Simulation summary

- Y3Cu2Ag (space group P4/mmm): r2SCAN elastic constant C33 113.9 GPa, elastic constant C44 34.69 GPa, Poisson's ratio (Hill average) 0.308, longitudinal speed of sound in a polycrystal 4.280 km/s, transverse speed of sound in a polycrystal 2.252 km/s, elastic Debye temperature 268.5 K
- Cd2Rb2SSe2 (space group C2/m), (110) face, film thickness 8.1 Å: HISS electron affinity 1.98 eV
- C2PSiZr4 (space group P-6m2), (11-20) face, film thickness 5.0 Å: HSE12 work function 3.35 eV
- VZnHgGa (space group Pmmm): BEEF-vdW density of states within about 0.4 eV of the Fermi level 0.657 states/eV per atom
- CoTi (space group Cmcm), (001) face, film thickness 4.0 Å: PBEsol work function 4.13 eV
- Al5RhZr (space group P4/mmm), neutral Rh_{i} center, 28-atom supercell, referenced to the pure elements: HSE06 (remark: doubtful: it includes the strain energy of another functional's geometry) formation energy -1.76 eV
- Sr2MgIr4Sb3 (space group C222), Pd substituting for Ir (site 1 of 3), 1 in 12: HSEsol density of states within about 0.4 eV of the Fermi level 0.405 states/eV per atom
- BrPoSb (space group P3m1), two-dimensional structure, 1 monolayer: TASK (remark: doubtful) electron affinity 4.72 eV
- Ga2Hf2W (space group P4/mbm): v2-sregTM density of states within about 0.2 eV of the Fermi level 0.501 states/eV per atom
- CuMgP (space group F-43m), (110) face, film thickness 4.1 Å: HSE06 computed smallest direct gap 1.154 eV
- FeHfIrTi (space group F-43m), neutral Hf_{Ir} center, simulation box of 32 atoms: PBEsol+DMFT largest lasting moment of a d shell in the paramagnet 0.893 μB, largest instantaneous moment of a d shell 1.862 μB
- ordered W0.5Mo2.5Ir2Pt (space group Pmm2), neutral Pt_{Mo} center (site 3 of 5), 48-atom supercell, referenced to the pure elements: MS-B86bl (remark: doubtful: it includes the strain energy of another functional's geometry) formation energy 0.12 eV
- ordered CdSe0.2Te0.8 (space group Imm2), (010) face, film thickness 11.3 Å: r2SCAN ionization energy 5.54 eV
- ordered Sn0.5Ge0.25Si0.25 (space group P6_3mc), Sb_{Sn} center (next to 1 Ge and 3 Sn), 1 of 16 replaced: r2SCAN density of states within about 0.4 eV of the Fermi level 0.236 states/eV per atom
- Pt7Ag4 (space group C2/m): SG4 computed band gap 0.00 eV
- ordered YAs0.2Sb0.8 (space group I4/mmm), (100) face, film thickness 8.6 Å: LDA density of states within about 0.2 eV of the Fermi level 0.249 states/eV per atom
- AlCuMo2Ru4 (space group R-3m), (11-20) face, film thickness 6.4 Å: r²SCAN+D3(BJ)+SOC work function 4.80 eV
- Mg2PdSc (space group F-43m), (110) face, film thickness 4.7 Å: r²SCAN+rVV10 (remark: doubtful: it includes the strain energy of another functional's geometry) surface energy 1.15 J/m2
- ordered In0.5Al0.5N (space group Pmn2_1), neutral N_{i} center, simulation box of 32 atoms: r2SCAN largest shift of a host atom 0.791 Å
- Ge2ScY2 (space group P4/mbm): SevenNet-0 (machine-learned potential) bulk modulus 73 GPa
- ZrCd3 (space group Pm-3m), (111) surface, 10.0 Å film: PBEsol work function 3.97 eV
- C3Ga2Ge3InV3, two-dimensional structure: r2SCAN (remark: doubtful: the cell and its end members may not have kept one structure) energy of mixing from InVCGe and GaVCGe as such sheets -9.849 meV/atom
- Ir3Y (space group C2/m), (100) face, film thickness 8.6 Å: optPBE-vdW (remark: doubtful: it includes the strain energy of another functional's geometry) surface energy 2.02 J/m2
- Mo3V4 (space group R-3m), neutral Vac_{V} center (site 1 of 2), simulation box of 28 atoms: r2SCAN mean outward shift of the defect site's first shell of neighbours -0.017 Å, largest shift of a host atom 0.078 Å
- Rb2MgCl2I2 (space group I4/mmm): HSE06 formation energy -1.82 eV/atom
- Ti2GaC MAX phase (space group P63/mmc): OFR2 density of states within about 0.4 eV of the Fermi level 0.381 states/eV per atom
- SnO2 (space group P6222): HSE06 volume 22.8 Å³/atom; vs measured: SnO2 (P42/mnm): volume 11.91 Å³/atom (diffraction)
- F6LaNaRb2 (space group I4/m), (100) face, film thickness 6.3 Å: PBEsol surface energy 0.28 J/m2
- CdPb4S5 (space group Immm): PBEsol computed band gap 0.44 eV
- ordered MgGeSb1.5As0.5 (space group C2): PBEsol hole mass (harmonic mean over directions) 0.074 m_e, energy of mixing from MgGeAs2 and MgGeSb2 in the I-42d structure 6.651 meV/atom
- NbW2Mo (space group Immm), (010) surface, 9.0 Å film: PBEsol density of states within about 0.2 eV of the Fermi level 0.699 states/eV per atom
- cubic O3W, Ir_{W} center, 1 of 8 replaced: vdW-DF-cx (remark: doubtful: the moment doesn't fit the electron count, so bands are partly filled on this k-mesh) computed gap between filled and empty levels 0.000 eV